| Compound | Space group | Case | Theory | Remark | Result | observed |
|---|---|---|---|---|---|---|
| O6 Pb1 Sr1 Zr2 | Cm, #8 | - | MACE-MPA-0 (machine-learned potential) | - | volume per atom 15.1 A^3/atom | - |
| AgInCuSn | Pm | +2.4% biaxial strain in the (001) plane | PBEsol | - | near-Fermi-level density of states (DOS, window half-width ≈ 0.2 eV) 0.349 states/eV per atom; strain-induced change in total energy 4.516 meV atom⁻¹ | - |
| C1 K1 N1 O1 | R3m, #160 | - | PBEsol | - | electron band mass 0.67 m0 | - |
| Heusler TiCo2Mn | Fm-3m | - | PBE | - | B0 172 GPa | - |
| O2 S1 Sn1 Sr1 | P4/mmm, #123 | - | PBE | - | calculated E_gap 0.00 eV | - |
| Al1 In1 N1 Sb1 | P3m1, #156 | -2% strain applied along the [0001] axis | LDA | - | lowest ω_opt(Γ) (< 0 if imaginary) 59.25 1/cm | - |
| PbSi2C3 | Imm2 | +2.4% uniaxial strain along [010] | PBE | - | volume per atom 12.9 A^3/atom | - |
| PdCoOSe | R3m | +1.5% uniaxial strain along [0001] | PBEsol | - | near-Fermi-level density of states (DOS, window half-width ≈ 0.2 eV) 0.802 states/eV per atom; avg. Fermi velocity vF 1.886 10⁵ m/s; strain-induced change in total energy 2.987 meV atom⁻¹; uniaxial stress σ (positive in tension) 4.216 GPa | - |
| HfGeO4 | I41/a | - | PBE | without LO-TO splitting | highest Γ-point phonon frequency 749 1/cm | - |
| tetragonal ZrOS | P4/nmm | -1% biaxial strain in the (001) plane | SevenNet-l3i5 (machine-learned potential) | - | volume per atom 13.9 A^3/atom | unstrained ZrOS (P213): volume 15.40 Å³/atom (diffraction) |
| Al4 As1 Ba2 P3 | P2₁, #4 | -1.5% strain applied along the [100] axis | r2SCAN+D3(BJ)+SOC | doubtful: it includes the strain energy of another functional's geometry | strain-induced change in total energy 0.311 meV atom⁻¹ | - |
| Al4 Au1 V2 | Cmcm, #63 | - | PBE | - | magnetic moment per atom 0.00 μ_B/atom | - |
| Nb2 Se1 Te7 W2 | Pm, #6 | - | LDA | - | near-Fermi-level density of states (DOS, window half-width ≈ 0.4 eV) 0.410 states/eV per atom | - |
| cubic perovskite sodium magnesium trifluoride | - | - | SevenNet-l3i5 (machine-learned potential) | - | volume per atom 12.4 A^3/atom | NaMgF3 (Pnma): volume 11.18 Å³/atom (293 K, diffraction) |
| Cl1 Cu4 N1 | P4̄3m, #215 | - | PBEsol | doubtful: the cell is unstable against strain in DFT | elastic modulus C11 77.97 GPa; elastic modulus C12 84.35 GPa; elastic modulus C44 -1.88 GPa | - |
| S1 Se3 Zr2 | P3m1, #156 | - | rev-vdW-DF2 | - | Voigt–Reuss–Hill shear modulus 24.86 GPa; Hill Young's modulus EH 60.66 GPa; elastic modulus C11 120.5 GPa; elastic modulus C12 25.28 GPa; elastic modulus C13 10.07 GPa | - |
| orthorhombic SiSe2 | Ibam | -1.5% biaxial strain in the (100) plane | r2SCAN+D3(BJ) | doubtful | b-axis length 9.524 Å | SiSe2 (Ibam): a = 5.76, b = 6.03, c = 9.76 Å (diffraction, on the paper's own axes) |
| zinc metagermanate (ZnGeO₃) | C2/m, #12 | at the lattice parameters of ZnSnO₃ | HSEsol | - | calculated E_gap 2.02 eV | - |
| Nb1 O8 Ti2 Zr1 | C222, #21 | +2.4% equibiaxial strain in (010), other strain components zero | LDA | doubtful | maximum spin magnetic moment on a single atom 0.002 μ_B | - |
| As1 Li2 Na1 | Fm3̄m, #225 | - | PET-OMAD-S+D3(BJ) (machine-learned potential) | - | speed of sound (longitudinal, polycrystalline) 5.179 km/s; aggregate shear-wave velocity VS 3.227 km/s; θD from elastic constants 429.7 K | - |
| platinum disulphide (PtS₂) | P3̄m1, #164 | - | r2SCAN+rVV10 | doubtful: it relaxed to a cell whose proportions differ from the given one's by over 8% | calculated min. direct gap 1.076 eV | - |
| Li9P2N | R-3m | +3% biaxial strain in the (10-10) plane | PBEsol | - | harmonic mean of the directional hole effective masses 0.920 m0; strain-induced change in total energy 7.438 meV atom⁻¹; average of the two in-plane principal stresses (tension taken as positive) 2.270 GPa | - |
| VSTe | R3m | at 2 GPa | vdW-DF-cx | - | magnetic moment per atom 0.25 μ_B/atom | - |
| Re1 S2 Se2 W1 | Pm, #6 | - | PBE+D3(BJ) | - | mean bond length between the W site and its 6 nearest neighbours 2.470 Å | - |